First-principles data

According to r2SCAN+rVV10, LiCaGaN2 (space group P21/c) has a volume per atom of 11.6 Å³/atom.
At the rev-vdW-DF2 level, orthorhombic OS₈ (space group Pca2₁) shows a volume per atom of 23.2 Å³/atom. When it is measured, the volume is 23.66 Å³/atom (diffraction).
At the r²SCAN level, tetragonal As₂LaPt₂ (space group P4/nmm) shows a volume per atom of 19.8 Å³/atom.
At the r²SCAN level, triclinic Bi₃F₂HO₄ (space group P1) (no spin) shows a volume per atom of 16.7 Å³/atom.